Crystal & Space group & Case & measured & Theory & Remark & Result \\
\hline
KO3Br & R3m & (11-20) surface, 9.1 Å film & - & HSE06@PBE & - & calculated band gap 5.8 eV \\
AgCu2Sn & P21/m & Fe substituting for Cu (next to 2 Ag, 6 Cu and 4 Sn), 6.25% Fe & - & LDA & - & density of states within about 0.4 eV of the Fermi level 0.324 states/eV per atom; spin polarisation near the Fermi level -18.69 %; net spin moment of the cell 2.147 μB; largest spin moment on one atom 2.015 μB \\
In2Al4NP5 & P1 & neutral Al vacancy (site 3 of 4), 24-atom cell, from the pure elements & - & r2SCAN & - & defect formation energy 3.4 eV \\
orthorhombic Al$_{3}$B$_{2}$P$_{5}$ (100) & Imm2 & 7.2 Å film & - & PBEsol & - & electron affinity 4.6 eV \\
rhombohedral GaInS$_{3}$ & R3c & - & GaInS3 (P61): band gap = 2.73 eV (imaging spectroscopic ellipsometry) & HSE06@PBE & - & calculated smallest direct gap 1.315 eV \\
copper & - & film, in (001) orientation,, about 11 Å thick, with Pt for the outermost Cu & - & revPBE & - & density of states within about 0.2 eV of the Fermi level 0.663 states/eV per atom \\
R8 Ge & R-3 & - & Ge (Fd-3m): volume = 22.63 Å³/atom (298 K, diffraction) & MACE-MPA-0 (machine-learned potential) & - & volume 22 Å³/atom \\
orthorhombic tungsten telluride & Pmn2$_{1}$ & two-dimensional crystal, 1 layer & WTe2 (Pmn21): work function = 4.9 eV ((001) face, laser ARPES) & PBE+D3(BJ) & - & work function 4.3 eV \\
rhombohedral NiCoSi$_{4}$ (11$\bar{2}$0) & R$\bar{3}$m & 3.8 Å film & - & revPBE & doubtful & density of states within about 0.2 eV of the Fermi level 0.503 states/eV per atom \\
orthorhombic GaInCdO$_{4}$ & Imma & neutral O vacancy (V$_{O}$) (next to 1 Cd, 1 Ga and 2 In), 28-atom cell, from the pure elements & - & MACE-MPA-0 (machine-learned potential) & - & defect formation energy 3.9 eV \\
orthorhombic In$_{3}$AlP$_{2}$AsSb & Pmm2 & - & - & PBE & doubtful & elastic Debye temperature 268.1 K \\
MgZnSe2 & P63mc & (10-10) surface, 10.8 Å film & - & PBE & - & electron affinity 4.3 eV \\
HfNbCrN3 & P3m1 & neutral Cr vacancy, 24-atom cell, from the pure elements & - & r2SCAN & doubtful: it includes the strain energy of another functional's geometry & defect formation energy -0.5 eV \\
orthorhombic hafnium zirconate & Pmmn & - & - & SevenNet-l3i5 (machine-learned potential) & - & volume 12 Å³/atom \\
trigonal AlGaCu$_{2}$O$_{4}$ & P$\bar{3}$m1 & - & CuAl0.5Ga0.5O2 (alloy, R-3m): band gap = 2.84 eV (optical absorption) & PBE & - & calculated widest gap near the Fermi level 1.422 eV; calculated gap between filled and empty levels 1.422 eV \\
orthorhombic Ag$_{2}$K$_{4}$AsP & Amm2 & - & - & PET-OMAD-S (machine-learned potential) & - & energy of formation -0.4 eV/atom \\
GaAl$_{2}$In$_{3}$S$_{6}$ & - & two-dimensional crystal & - & PBEsol & doubtful & electron affinity 4.6 eV \\
hexagonal WSiC$_{2}$ & P6$_{3}$mc & - & - & PET-MAD-S 1.6 (machine-learned potential) & - & lowest optical phonon at the zone centre (negative if imaginary) 68.36 cm⁻¹ \\
orthorhombic CoFeB$_{2}$ & Pmn2$_{1}$ & - & - & WC & - & density of states within about 0.2 eV of the Fermi level 0.582 states/eV per atom; spin polarisation near the Fermi level -66.33 %; largest spin moment on one atom 1.334 μB \\
wurtzite boron monophosphide (10$\bar{1}$0) & - & 5.5 Å film & - & AM05 & doubtful: it includes the strain energy of another functional's geometry & surface energy 1.7 J/m2 \\
molybdenum sulfoselenide & - & two-dimensional crystal & - & WC & doubtful: it includes the strain energy of another functional's geometry & energy of mixing from MoS2 and MoSe2 as such sheets -1.350 meV/atom \\
hexagonal InAg (11$\bar{2}$0) & P$\bar{6}$m2 & 6.5 Å film & - & PBE & - & mean distance to the nearest neighbour 2.835 Å; distance between the film's outermost nuclei 5.091 Å; shortest distance between two atoms 2.808 Å \\
orthorhombic Sn$_{3}$GeO$_{8}$ & Immm & - & - & r2SCAN+D3(BJ) & - & calculated widest gap near the Fermi level 1.208 eV; calculated gap between filled and empty levels 1.208 eV \\
hexagonal NbLuSe$_{4}$ & P$\bar{6}$m2 & under -1% of biaxial strain in the (0001) plane & - & PBE & doubtful & density of states within about 0.4 eV of the Fermi level 0.767 states/eV per atom \\
rhombohedral In$_{2}$PSb (11$\bar{2}$0) & R3m & 8.7 Å film & - & PBEsol & - & surface energy 0.4 J/m2 \\
thortveitite-type manganese(II) pyrovanadate & - & - & Mn2V2O7 (alpha, triclinic, P-1): ordered moment = 5.19 μB (single crystal, for Mn, 4 K, single-crystal neutron diffraction refinement) & PBE+U & not the ground state & largest spin moment on one atom 4.575 μB \\
C49-titanium disilicide (001) & - & 7.1 Å film & - & PBEsol & - & surface energy 1.9 J/m2 \\
tetragonal Zn$_{2}$MgS$_{2}$Se (100) & I$\bar{4}$m2 & 4.0 Å film & - & PBE & - & surface energy 0.3 J/m2 \\
MgCd3O4 & Amm2 & (010) surface, 8.7 Å film & - & PBE+D3(BJ) & - & electron affinity 5.3 eV \\
rhombohedral InHg & R$\bar{3}$m & Si on the In site (Si$_{In}$), under +2.4% of biaxial strain in the (0001) plane, 4% Si & - & PBEsol & - & density of states within about 0.4 eV of the Fermi level 0.399 states/eV per atom \\
monoclinic tungsten sulfide selenide & C2/m & neutral Se interstitial (Se$_{i}$), 24-atom cell & - & PBE+D3(BJ) & - & largest shift of a host atom 2.956 Å \\
In8Te3Se3S2 & P3m1 & Si substituting for In (site 4 of 8), 12.5% Si & - & PBE0 & doubtful: the step to a band edge, which was taken from another method's bands, may not hold here & calculated gap between filled and empty levels 0.000 eV \\